Computed values

In experiments on unstrained ZnTe (P63mc), the volume is 27.59 Å³/atom (diffraction). When wurtzite ZnTe in P63mc (-3.6% biaxial strain in the (0001) plane) is calculated with Stillinger-Weber (force field), the volume is 27.3 Å³/atom.
In the lab, SiO2 (P3121) shows a volume of 12.55 Å³/atom (diffraction). We ran BKS (force field) on quartz (silicon(IV) oxide) in P3_121, #152 and found that its volume is 12.7 Å³/atom.